DFT results

Q: What does r²SCAN give for In on the Al site (In_Al) in Mn2CoAl (F-43m) (1 in 8)?
A: The net spin magnetisation per cell is 64 μ_B and the maximum atom-resolved spin moment is 3.664 μ_B.

Q: What does GGA-PBEsol give for EuAgP (P63/mmc)?
A: The unit-cell parameter a is 4.310 Å and the lattice parameter c is 7.805 Å.
Experimentally, it has a = 4.395, c = 8.057 Å (diffraction).

Task: estimate the HSEsol+SOC result for a (100)-oriented surface of PbO2 (Pnma) (8.1 Å film).
Answer: CBM depth below vacuum 7.1 eV

Task: estimate the GGA-PBEsol result for P on the N site (P_N) (site 2 of 4) in Ga5AlN4As2 (Cm) (1 in 12).
Answer: calculated HOMO-LUMO gap 0.000 eV

Q: What does HISS give for NaCaNi4In4 (P-1)?
A: The DOS near EF (about ±0.4 eV) is 0.343 states/eV per atom, the highest phonon frequency at q = 0 for the cell used in the calculation is 231.5 cm⁻¹ and the mixing energy relative to NaNi2In2 and CaNi2In2 in the C2/m structure is 1.385 meV atom⁻¹.

Q: What does PET-MAD-S 1.6 (machine-learned potential) give for Sc4Rh2AuCu (R-3m)?
A: The volume is 17 Å3/atom.

Task: estimate the r2SCAN+D3(BJ)-ATM result for the (001) surface of VCu2 (I4/mmm) (11.3 Å film).
Answer: DOS near EF (about ±0.2 eV) 1.030 states/eV per atom

Q: What does r2SCAN+SOC give for the (110) surface of SrMgLaIn (P4mm) (5.6 Å film)?
A: The DOS near EF (about ±0.2 eV) is 1.049 states/eV per atom.

Task: estimate the r²SCAN result for a (101)-oriented surface of Cu2PSe4 (I-42m) (14.5 Å film).
Answer: mean distance to the closest neighbouring atom 2.263 Å, distance between the top and bottom atomic planes of the slab 13.48 Å and minimum interatomic distance 2.177 Å

Task: estimate the r2SCAN+SOC result for Mg2Pd8Zn (P4/mmm) (remark: doubtful: it includes the strain energy of another functional's geometry).
Answer: formation energy from the elements -0.4 eV atom⁻¹

Q: What does HSE06 give for the (100) surface of InGa3AlP5 (Imm2) (5.9 Å film)?
A: The calculated Eg is 0.8 eV.

Task: estimate the GAM result for a (110) slab of Sc2ZnGa (about 9 Å thick, with Al for the outermost Ga).
Answer: DOS near EF (about ±0.2 eV) 0.949 states/eV per atom

Task: estimate the HSE06 result for TaRu2In (Fm-3m) (remark: doubtful).
Answer: calculated direct gap Eg,dir 0.496 eV

Task: estimate the HSE06 result for Cu on the Zn site (Cu_Zn) in Zn2AlNO2 (Cmc21) (1 in 12).
Answer: calculated HOMO-LUMO gap 2.589 eV, net spin magnetisation per cell 1 μ_B and maximum atom-resolved spin moment 0.694 μ_B

Task: estimate the r²SCAN result for a neutral Al-site vacancy (V_Al) in Ga3AlN2As2 (Pm) (32-atom cell).
Answer: average outward relaxation of the first-neighbor shell around the defect 0.669 Å and largest atomic shift in the host crystal 0.708 Å

Q: What does GGA-PBEsol give for a (101) slab of Sc2Sb (about 7 Å thick)?
A: The work function is 2.6 eV.

Q: What does r²SCAN give for Ti2NiAs (P21/m)?
A: The DOS near EF (about ±0.2 eV) is 0.726 states/eV per atom.

Q: What does GGA-PBEsol give for a (110)-oriented surface of Pt3Cu (P4/mmm) (9.7 Å film)?
A: The work function is 5.6 eV.

Q: What does PET-OMat-S (machine-learned potential) give for a (100)-oriented surface of zircon GdVO4 (3.6 Å film)?
A: The specific surface energy is 0.6 J m-2.

Q: What does HSEsol give for a (001)-oriented surface of BiF2Cl (Cmcm) (10.8 Å film) (remark: doubtful: it includes the strain energy of another functional's geometry)?
A: The specific surface energy is 0.3 J m-2.

Q: What does HSE06 give for the (111) surface of Rb2PoBr6 (Fm-3m) (6.2 Å film)?
A: The calculated direct gap Eg,dir is 3.827 eV.

Q: What does HSE06 give for a (100) slab of YMnFeGe2 (about 8 Å thick)?
A: The calculated Eg is 0.0 eV.

Q: What does r²SCAN give for a neutral Co-site vacancy (v_Co) (site 3 of 3) in V2Co3NiSi6 (R3m) (36-atom cell)?
A: The average outward relaxation of the first-neighbor shell around the defect is -0.161 Å and the largest atomic shift in the host crystal is 0.477 Å.

Q: What does HSE06 give for Cs4AlGa3H8 (Cm)?
A: The mixing energy relative to CsAlH2 and CsGaH2 in the Cmcm structure is -2.280 meV atom⁻¹.

Task: estimate the HSE06 result for a (001)-oriented surface of Ni4CuSe8 (F-43m) (9.9 Å film) (remark: doubtful: it includes the strain energy of another functional's geometry).
Answer: specific surface energy 0.3 J m-2

Task: estimate the PBEsol+DMFT result for B on the C site (B_C) (next to 3 Ta and 3 V) in TaNbVC2 (R3m) (1 in 14).
Answer: largest persistent d-electron local moment in the paramagnet 0.101 μ_B and highest instantaneous on-site magnetic moment of the d electrons 1.752 μ_B

Q: What does r2SCAN+rVV10 give for Co11Cu3 (P-6m2) (remark: doubtful: it includes the strain energy of another functional's geometry)?
A: The formation energy from the elements is 0.1 eV atom⁻¹.

Task: estimate the r²SCAN result for Fe3Pt (I4/mmm).
Answer: total magnetic moment per atom 2.3 Bohr magnetons per atom
In experiments on Fe3Pt (Cu3Au type, Pm-3m), the saturation moment per atom is 2.24 μB (0 K, ordered state).

Task: estimate the HSE06 result for a (100)-oriented surface of SrPt2InSb (P21/m) (9.4 Å film).
Answer: work function 3.9 eV

Task: estimate the r2SCAN+SOC result for a (001)-oriented surface of La5P4S (I4/mmm) (14.9 Å film).
Answer: work function 3.2 eV

Q: What does r²SCAN give for the (001) surface of BaAg2GeS4 (I222) (4.0 Å film)?
A: The specific surface energy is 0.4 J m-2.

Task: estimate the r²SCAN result for a neutral vanadium-on-Fe antisite in wolframite-type FeVO4 (24-atom cell) (remark: not the ground state).
Answer: average outward relaxation of the first-neighbor shell around the defect -0.075 Å and largest atomic shift in the host crystal 0.149 Å